Computed values

* Ga$_{4}$SbP$_{3}$ (P$\bar{4}$3m): PET-OMAD-S (machine-learned potential) shear modulus (Hill average) 40.66 GPa, Young's modulus (Hill average) 102.0 GPa, elastic constant C11 106.9 GPa, elastic constant C12 50.65 GPa, elastic constant C44 52.03 GPa, Poisson's ratio (Hill average) 0.255
* Sc4AlN5 (I4/mmm): SevenNet-l3i5+D3(BJ) (machine-learned potential) shear modulus (Hill average) 149.1 GPa, Young's modulus (Hill average) 364.7 GPa, elastic constant C11 421.2 GPa, elastic constant C12 118.5 GPa, elastic constant C13 121.1 GPa, elastic constant C33 413.9 GPa
* TiSiO4 (F-43m): SevenNet-0+D3(BJ) (machine-learned potential) shear modulus (Hill average) 23.83 GPa, Young's modulus (Hill average) 67.02 GPa, elastic constant C11 139.6 GPa, elastic constant C12 108.3 GPa, elastic constant C44 31.60 GPa, Poisson's ratio (Hill average) 0.406
* niobium arsenide (I4$_{1}$md): r²SCAN shear modulus (Hill average) 87.05 GPa, Young's modulus (Hill average) 223.3 GPa, elastic constant C11 287.2 GPa, elastic constant C12 141.3 GPa, elastic constant C13 117.9 GPa, elastic constant C33 227.9 GPa
* WMoAgAl5 (P4/mmm): PET-MAD-S 1.6 (machine-learned potential) shear modulus (Hill average) 92.30 GPa, Young's modulus (Hill average) 228.0 GPa, elastic constant C11 229.6 GPa, elastic constant C12 141.7 GPa, elastic constant C13 75.70 GPa, elastic constant C33 249.0 GPa
* Sn$_{2}$PbSi$_{5}$ (Pm): GFN1-xTB (tight binding) shear modulus (Hill average) 27.35 GPa, Young's modulus (Hill average) 72.26 GPa
* CdHgSe$_{2}$ (P$\bar{4}$m2): PBE (remark: doubtful) shear modulus (Hill average) 13.16 GPa, Young's modulus (Hill average) 35.88 GPa, elastic constant C11 66.12 GPa, elastic constant C12 26.69 GPa, elastic constant C13 38.63 GPa, elastic constant C33 52.98 GPa
* PbGeSi14 (P-42m): GFN1-xTB (tight binding) shear modulus (Hill average) 38.73 GPa, Young's modulus (Hill average) 99.46 GPa, elastic constant C11 114.7 GPa, elastic constant C12 57.31 GPa, elastic constant C13 57.58 GPa, elastic constant C33 115.9 GPa
* Cd$_{2}$SSe (P3m1), lattice parameters set to Hg$_{2}$SSe values: PBEsol shear modulus (Hill average) 16.74 GPa, Young's modulus (Hill average) 45.11 GPa, elastic constant C11 72.81 GPa, elastic constant C12 40.08 GPa, elastic constant C13 33.59 GPa
* InAlAsSb (Pmm2): PBEsol shear modulus (Hill average) 27.22 GPa, Young's modulus (Hill average) 70.00 GPa
* normal spinel Mg2SnO4 (Fd-3m): r²SCAN shear modulus (Hill average) 73.07 GPa, Young's modulus (Hill average) 189.9 GPa, elastic constant C11 214.1 GPa, elastic constant C12 129.9 GPa, elastic constant C44 105.7 GPa
* LaMoGe$_{3}$ (P6$_{3}$/mmc): MACE-MPA-0 (machine-learned potential) shear modulus (Hill average) 51.28 GPa, Young's modulus (Hill average) 133.6 GPa, elastic constant C11 191.7 GPa, elastic constant C12 69.70 GPa, elastic constant C13 79.88 GPa, elastic constant C33 175.1 GPa
* W$_{6}$Ag (Fmmm): EAM (force field) shear modulus (Hill average) 116.2 GPa, Young's modulus (Hill average) 302.8 GPa
* Cs2RbBr3 (I4/mmm): SevenNet-l3i5 (machine-learned potential) shear modulus (Hill average) 3.13 GPa, Young's modulus (Hill average) 8.51 GPa, elastic constant C11 14.46 GPa, elastic constant C12 12.22 GPa, elastic constant C13 3.81 GPa, elastic constant C33 23.46 GPa
* Al$_{2}$InGaS$_{6}$ (R3): MACE-MPA-0 (machine-learned potential) shear modulus (Hill average) 33.50 GPa, Young's modulus (Hill average) 88.98 GPa, elastic constant C11 142.6 GPa, elastic constant C12 72.73 GPa, elastic constant C13 50.57 GPa, elastic constant C33 144.2 GPa
* YTlO$_{3}$ (R32): MACE-MPA-0 (machine-learned potential) shear modulus (Hill average) 37.01 GPa, Young's modulus (Hill average) 101.2 GPa, elastic constant C11 211.2 GPa, elastic constant C12 126.3 GPa, elastic constant C13 93.17 GPa, elastic constant C33 142.7 GPa
* SnSi$_{3}$ (P3m1): LDA shear modulus (Hill average) 48.80 GPa, Young's modulus (Hill average) 121.2 GPa, elastic constant C11 147.6 GPa, elastic constant C12 50.40 GPa, elastic constant C13 31.34 GPa, elastic constant C33 182.8 GPa
* Cd4SSeTe2 (P3m1, #156), P3m1-ordered, unlike-pair fraction 30%: SevenNet-l3i5 (machine-learned potential) shear modulus (Hill average) 12.31 GPa, Young's modulus (Hill average) 33.37 GPa, elastic constant C11 54.51 GPa, elastic constant C12 33.02 GPa, elastic constant C13 26.18 GPa, elastic constant C33 65.99 GPa
* CuAu-I-type Ga$_{2}$SbAs: PBEsol shear modulus (Hill average) 34.76 GPa, Young's modulus (Hill average) 87.09 GPa, elastic constant C11 109.3 GPa, elastic constant C12 24.15 GPa, elastic constant C13 42.12 GPa, elastic constant C33 93.12 GPa
* FeCoPtNi (Pm): PET-OMat-S (machine-learned potential) shear modulus (Hill average) 65.39 GPa, Young's modulus (Hill average) 174.0 GPa, Poisson's ratio (Hill average) 0.330, longitudinal speed of sound in a polycrystal 4.576 km/s, transverse speed of sound in a polycrystal 2.303 km/s, elastic Debye temperature 332.1 K
* cadmium chloride (Pnnm), lattice parameters set to CaCl$_{2}$ values: PBEsol shear modulus (Hill average) 8.42 GPa, Young's modulus (Hill average) 22.15 GPa, Poisson's ratio (Hill average) 0.316, longitudinal speed of sound in a polycrystal 2.899 km/s, transverse speed of sound in a polycrystal 1.505 km/s
* wurtzite indium phosphide (P6$_{3}$mc): GFN1-xTB (tight binding) shear modulus (Hill average) 25.06 GPa, Young's modulus (Hill average) 66.94 GPa, elastic constant C11 102.3 GPa, elastic constant C12 53.15 GPa, elastic constant C13 43.23 GPa, elastic constant C33 126.8 GPa; vs experiment: InP (F-43m): shear modulus = 34.3 GPa (isotropic average of measured elastic constants), Young's modulus = 86 GPa
* TaNbC2 (P-6m2): PET-OMat-S (machine-learned potential) shear modulus (Hill average) 104.1 GPa, Young's modulus (Hill average) 276.9 GPa, elastic constant C11 434.9 GPa, elastic constant C12 180.2 GPa, elastic constant C13 155.2 GPa, elastic constant C33 613.5 GPa
* Ga3InN4 (P-43m): PET-MAD-S 1.6 (machine-learned potential) shear modulus (Hill average) 92.19 GPa, Young's modulus (Hill average) 235.2 GPa, elastic constant C11 245.8 GPa, elastic constant C12 139.2 GPa, elastic constant C44 133.1 GPa, Poisson's ratio (Hill average) 0.276
* ScAuO$_{2}$ (R$\bar{3}$m), at 10 GPa: r²SCAN shear modulus (Hill average) 38.13 GPa, Young's modulus (Hill average) 107.3 GPa, elastic constant C11 263.1 GPa, elastic constant C12 108.8 GPa, elastic constant C13 152.2 GPa
* fcc cobalt: PET-OMat-S (machine-learned potential) shear modulus (Hill average) 97.32 GPa, Young's modulus (Hill average) 244.9 GPa, elastic constant C11 240.7 GPa, elastic constant C12 132.7 GPa, elastic constant C44 144.3 GPa; vs experiment: Young's modulus = 199.7 GPa (β (fcc), 298 K), C11 = 225 GPa (298 K), C12 = 160 GPa (298 K), C44 = 92 GPa (298 K); Co (P63/mmc): shear modulus = 76.8 GPa (single crystal, Voigt-Reuss average of measured single-crystal constants)
* Hf$_{3}$ZrC$_{3}$N (Pmmm): MACE-MPA-0 (machine-learned potential) shear modulus (Hill average) 202.8 GPa, Young's modulus (Hill average) 493.4 GPa, Poisson's ratio (Hill average) 0.216, longitudinal speed of sound in a polycrystal 7.037 km/s, transverse speed of sound in a polycrystal 4.234 km/s, elastic Debye temperature 602.1 K
* Li$_{3}$SbTe$_{3}$S (R3m): SevenNet-l3i5 (machine-learned potential) shear modulus (Hill average) 5.20 GPa, Young's modulus (Hill average) 13.52 GPa, elastic constant C11 16.81 GPa, elastic constant C12 9.51 GPa, elastic constant C13 6.99 GPa, elastic constant C33 21.18 GPa
* MoVAl (I4mm): PET-OMat-S (machine-learned potential) shear modulus (Hill average) 65.85 GPa, Young's modulus (Hill average) 174.0 GPa, elastic constant C11 248.7 GPa, elastic constant C12 142.2 GPa, elastic constant C13 122.3 GPa, elastic constant C33 204.3 GPa
* trimanganese silicide (Pm$\bar{3}$m), lattice parameters set to Ni$_{3}$Si values: PET-OMat-S (machine-learned potential) shear modulus (Hill average) 56.15 GPa, Young's modulus (Hill average) 158.4 GPa, elastic constant C11 299.5 GPa, elastic constant C12 293.4 GPa, elastic constant C44 172.8 GPa, Poisson's ratio (Hill average) 0.411
* wurtzite silicon carbide: PBEsol shear modulus (Hill average) 182.8 GPa, Young's modulus (Hill average) 430.6 GPa, elastic constant C11 501.1 GPa, elastic constant C12 111.8 GPa, elastic constant C13 58.96 GPa; vs experiment: SiC (phase not stated): shear modulus = 170 GPa (polycrystal, 298 K); SiC (α, P63mc): Young's modulus = 390 GPa (ceramic, sintered)
* zincblende zinc telluride: Stillinger-Weber (force field) shear modulus (Hill average) 19.99 GPa, Young's modulus (Hill average) 53.04 GPa, elastic constant C11 72.97 GPa, elastic constant C12 40.18 GPa, elastic constant C44 22.81 GPa; vs experiment: shear modulus = 23.5 GPa, Young's modulus = 64 GPa (zincblende, isotropic polycrystal average), C11 = 71.34 GPa (cubic, single crystal, 298 K, constant E), C12 = 40.7 GPa (cubic), C44 = 31.15 GPa (cubic, single crystal, 298 K, constant E)